SnZn₂GeO₆ [R3, no. 146], +2.25% biaxial strain in the (0001) plane, other dimensions held by GLLB-SC -> mean electron effective mass 0.24 electron masses
BaSrZrTiO6 [Pmm2], +0.75% uniaxial strain along [001] by rigid-ion Morse (force field) (remark: doubtful) -> volume 13.5 Å³ per atom
Al₂B₂Sb₃P [P6̄m2, no. 187] by PBE+D3(BJ) -> density of states within about 0.2 eV of the Fermi level 0.403 states/eV per atom
Sn₄Cu₃Au [P2/m, no. 10], +1% biaxial strain in the (001) plane by DFT (PBEsol) -> volume 19.5 Å³ per atom
Ga₂TeSe [P6̄m2, no. 187], at 3 GPa by PBE+D3(BJ) -> computed smallest direct gap 0.171 eV [measured: GaTe0.5Se0.5 (alloy, monoclinic, C2/m): band gap 1.8 eV (nanostructure, photoluminescence)]
Fe₂K₃Cl₇ [I4/mmm, no. 139] by DFT-LDA (remark: doubtful) -> density of states within about 0.4 eV of the Fermi level 0.605 states/eV per atom, spin polarisation near the Fermi level -92.85 %
Bi₂LiKO₆ [R32, no. 155], at 3 GPa by DFT (PBEsol) -> computed smallest direct gap 0.333 eV
InAl₅N₆ [P3̄m1, no. 164], +3.6% shear strain between [1-100] and [0001] by DFT-LDA -> computed smallest direct gap 3.460 eV
alpha-trisilicon tetranitride, -1% biaxial strain in the (0001) plane by PET-MAD-S 1.6 (machine-learned potential) -> energy relative to the unstrained cell 3.128 meV/atom, mean in-plane stress, positive in tension -4.854 GPa
titanium(II) bromide, two-dimensional (2D) nanosheet by DFT (PBEsol) -> electron affinity 4.04 eV
NiPt₃Ge₂Si₂ [Pm, no. 6] by SevenNet-l3i5 (machine-learned potential) (remark: without LO-TO splitting) -> highest zone-center phonon frequency 318 cm⁻¹
AlGaN₂ [R3̄m, no. 166], on the lattice of ScAlN2 by r2SCAN meta-GGA -> lowest optical phonon at the zone centre (negative if imaginary) 109.6 cm⁻¹
Sc₃LiNa₂S₆ [P2/m, no. 10] by PET-MAD-S 1.6 (machine-learned potential) -> bulk modulus 77 GPa
Co₃Ru₃TiTa [P4mm, no. 99], -2% biaxial strain in the (001) plane by PET-OMat-S (machine-learned potential) -> energy relative to the unstrained cell 8.406 meV/atom, mean in-plane stress, positive in tension -5.475 GPa
Pt₆GeSi₂ [P6̄, no. 174], -1% uniaxial strain along [0001] by r2SCAN meta-GGA -> mean transverse strain 0.371 %
Zr2N2S [P-3m1], -1.2% biaxial strain in the (11-20) plane by PET-OMat-S+D3(BJ) (machine-learned potential) -> energy relative to the unstrained cell 3.524 meV/atom, mean in-plane stress, positive in tension -3.344 GPa
SnNa₂Se₃ [P1̄, no. 2] by DFT (PBE) (remark: doubtful: it includes the strain energy of another functional's geometry) -> formation energy -0.75 eV per atom
antifluorite rubidium(I) oxide by SevenNet-0 (machine-learned potential) (remark: without LO-TO splitting) -> highest zone-center phonon frequency 130 cm⁻¹
wurtzite GaP [P63mc], -1% biaxial strain in the (0001) plane by PET-MAD-S 1.6 (machine-learned potential) -> energy relative to the unstrained cell 2.484 meV/atom, mean in-plane stress, positive in tension -2.002 GPa
Ti₁₁MgSi₈ [P4/m, no. 83], -1.6% biaxial strain in the (001) plane by PET-MAD-S 1.6 (machine-learned potential) -> energy relative to the unstrained cell 6.745 meV/atom, mean in-plane stress, positive in tension -4.537 GPa
AlGa2N3 [Fmm2] by optB88-vdW -> hole mass (harmonic mean over directions) 1.039 m_e
Li₅SbO₅ [C2/m, no. 12] by vdW-DF-cx -> mean electron effective mass 0.52 electron masses
Co₃Ir [P6̄m2, no. 187], -2% biaxial strain in the (0001) plane by DFT (PBEsol) -> lattice constant a 2.530 Å, lattice constant c 8.145 Å, density 13.57 g/cm³, mean distance to the nearest neighbour 2.452 Å, shortest distance from Co to its first shell of neighbours 2.426 Å, longest distance from Co to its first shell of neighbours 2.588 Å
MoCo [Pm3̄m, no. 221] by DFT (PBE) (remark: not the ground state) -> density of states within about 0.2 eV of the Fermi level 1.457 states/eV per atom, spin polarisation near the Fermi level -17.23 %, largest spin moment on one atom 1.527 μB
In₂Ba₃O₆ [I4/mmm, no. 139], -2.4% biaxial strain in the (100) plane, other dimensions held by PBEsol0 -> computed smallest direct gap 3.546 eV
GST-124 [R3̄m, no. 166], -2.25% uniaxial strain along [1-100] by r2SCAN meta-GGA -> density of states within about 0.2 eV of the Fermi level 0.322 states/eV per atom
Nb₂TaC₃ [P3̄m1, no. 164], on the lattice of TaNb2N3 by DFT (PBEsol) -> mean distance to the nearest neighbour 2.185 Å, mean distance from the C site to its 6 nearest neighbours 2.190 Å
rutile tin(IV) oxide [P4₂/mnm, no. 136], +2% biaxial strain in the (001) plane, other dimensions held by HSEsol -> computed smallest direct gap 1.903 eV [measured: unstrained SnO2 (rutile, P42/mnm): band gap 3.7 eV (0 K)]
CsGeI₂Br [P4/mmm, no. 123] by DFT (PBEsol) -> elastic constant C33 52.71 GPa, elastic constant C44 10.21 GPa, Poisson's ratio (Hill average) 0.260, longitudinal speed of sound in a polycrystal 2.941 km/s, transverse speed of sound in a polycrystal 1.675 km/s, elastic Debye temperature 164.9 K
alpha-trigermanium tetranitride, +2.4% uniaxial strain along [0001] by DFT-LDA -> hole mass (harmonic mean over directions) 1.490 m_e
MoW₃Se₈ [P6̄m2, no. 187], +1.5% uniaxial strain along [1-100] by GFN1-xTB (tight binding) -> energy relative to the unstrained cell 2.087 meV/atom, uniaxial stress, positive in tension 2.300 GPa
Al₂PAs [R3m, no. 160], -3% biaxial strain in the (0001) plane by DFT (PBEsol) -> energy relative to the unstrained cell 22.14 meV/atom, mean in-plane stress, positive in tension -5.608 GPa